At the PET-OMat-S+D3(BJ) (machine-learned potential) level, BaNb2P2O11 (R-3m) shows a lowest optical phonon at the zone centre (negative if imaginary) of -102.0 cm⁻¹.
According to PBEsol, ordered Zr0.5Ti0.5Si (Pmn2_1) (-3% [001] uniaxial strain, lateral dimensions fixed) has a mean distance to the nearest neighbour of 2.499 Å, a shortest distance from Zr to its first shell of neighbours of 2.627 Å and a longest distance from Zr to its first shell of neighbours of 2.881 Å.
At the PBEsol level, BaSrNbTiO6 (P4mm) (+1.2% biaxial strain in the (001) plane) shows a density of states within about 0.2 eV of the Fermi level of 0.204 states/eV per atom, an energy relative to the unstrained cell of 4.089 meV/atom and a mean in-plane stress, positive in tension of 4.468 GPa.
According to PBE, cubic perovskite PbSnO3 (Pm-3m) (remark: doubtful) has a hole mass (harmonic mean over directions) of 1.496 m_e.
According to MACE-MPA-0 (machine-learned potential), HfSi5N8 (R-3m) has a shear modulus (Hill average) of 203.3 GPa, a Young's modulus (Hill average) of 485.2 GPa, an elastic constant C11 of 565.4 GPa, an elastic constant C12 of 135.4 GPa, an elastic constant C13 of 105.7 GPa and an elastic constant C33 of 549.0 GPa.
According to HSE06@PBE, Pb2SO5 (C2/m) (+2% biaxial strain in the (001) plane, other dimensions held) has a theoretical band gap of 4.38 eV.
At the PBE level, CuAgBr2 (R3m) shows a volume of 26.4 Å³ per atom.
At the PBE+U level, K2Bi2Co2O7 (C2/m) shows a largest spin moment on one atom of 2.940 μB.
According to SevenNet-0+D3(BJ) (machine-learned potential), Cu2InGaO4 (P-3m1) (remark: without LO-TO splitting) has a highest zone-center phonon of 739 cm⁻¹.
According to MACE-MPA-0 (machine-learned potential), RhFeCoSi (F-43m) has a bulk modulus of 230 GPa.
According to PET-OMat-S+D3(BJ) (machine-learned potential), Hg4TeSe2S (P-42m) has a formation energy of -0.14 eV per atom.
At the GW (G0W0 from PBE) level, InAlPSb (Pmm2) ((001)-plane biaxial strain: +2%) shows a theoretical smallest direct gap of 0.659 eV.
According to HSEsol, BaCo2Bi2O (P4/mmm) has a magnetic moment of 0.68 μB per atom.
At the HSE06@PBE level, RbLiTa2O6 (R3m) shows a theoretical smallest direct gap of 4.381 eV.
According to GFN1-xTB (tight binding), Al4P3Sb (R3m) (+2% uniaxial strain along [0001], other dimensions held) has an energy relative to the unstrained cell of 3.663 meV/atom and a uniaxial stress, positive in tension of 2.596 GPa.
According to PBEsol, ordered In0.2Al0.8Sb (R3m) (at 2 gigapascals) has a hole mass (harmonic mean over directions) of 0.180 m_e.
At the PBE level, FeNiB2 (Amm2) shows a formation energy of -0.32 eV per atom.
At the PBE+D3(BJ) level, α-SnO (P4/nmm) shows a volume of 17.5 Å³ per atom. Measurements on it find a volume of 17.48 Å³/atom (diffraction).
At the PBEsol level, MgZn2O3 (P3m1) shows a theoretical smallest direct gap of 1.062 eV. In the lab, MgZn2O3 (alloy, P63mc) shows a band gap of 3.99 eV (film, optical transmission).
At the PBEsol level, trisodium antimonate (P-43n) shows a hole mass (harmonic mean over directions) of 3.158 m_e.
At the GW (G0W0 from PBE) level, cubic lead(II) titanate shows a theoretical smallest direct gap of 2.832 eV.
According to PBEsol, ordered Ge0.125Si0.875 (R3m) (-1.5% uniaxial strain parallel to [0001]) has a mean transverse strain of 0.281 %.
At the WC level, lead(II) zirconate (Pm-3m) (at 5 gigapascals) (remark: doubtful) shows a hole mass (harmonic mean over directions) of 0.450 m_e.
At the LDA level, Fe5Ni (P-6m2) shows a density of states within about 0.2 eV of the Fermi level of 1.418 states/eV per atom and a largest spin moment on one atom of 0.000 μB.